Calculated properties

Formula; Symmetry; Theory; Remark; Highest zone-center phonon frequency [cm-1]; experiment
trigonal ZnS; P3m1; HSE06; without LO-TO splitting; 344; ZnS (F-43m): highest zone-centre phonon = 278 cm⁻¹ (at 16 K, by Raman scattering)
Ba4H4ICl3; I4mm; PBEsol; without LO-TO splitting; 869; -